1. Co2Zr2AsSb in R3m, #160: DFT (r2SCAN) (remark: doubtful: it includes the strain energy of another functional's geometry) heat of formation -0.8 eV atom⁻¹
2. ε-Ti2N in P42/mnm, -1.5% uniaxial strain along [100]: DFT-PBE calculated bandgap energy 0.0 eV
3. Al2PtIr in P4/mmm, #123, +3% biaxial strain in the (001) plane: DFT-PBE (remark: doubtful) average Fermi velocity 6.992 10⁵ m/s
4. Bi2Pd in I4/mmm, -2.4% uniaxial strain along [110]: DFT (LDA) cell volume per atom 24 Å^3/atom [observed: unstrained Bi2Pd (I4/mmm): volume = 24.46 Å³/atom (diffraction)]
5. CdZnO2 in R3m, +2% biaxial strain in the (0001) plane: PBE+D3(BJ) energy difference ΔE with respect to the unstrained lattice 5.311 meV atom⁻¹, average in-plane stress (σ_xx + σ_yy)/2 (tensile > 0) 2.985 GPa
6. InGa3N4 in P3m1, #156: GW (G0W0@PBE) calculated bandgap energy 1.5 eV [observed: InGa3N4 (alloy, P63mc): band gap = 2.55 eV (film, 105 nm, 295 K, optical transmission)]
7. Nb2Ta2HfN5 in I4mm, #107: DFT-PBEsol lowest ω_opt(Γ) (< 0 if imaginary) 53.63 cm-1
8. GaInN2 in P-4m2, #115, -1% uniaxial strain along [100]: DFT-PBE cell volume per atom 14 Å^3/atom